Calculated properties

Compound  Space group  Theory  Bulk elastic modulus [GPa]  measured
wurtzite CdTe  P6₃mc  BLYP  32  CdTe (zincblende, F-43m): bulk modulus = 42 GPa (powder, high-pressure XRD)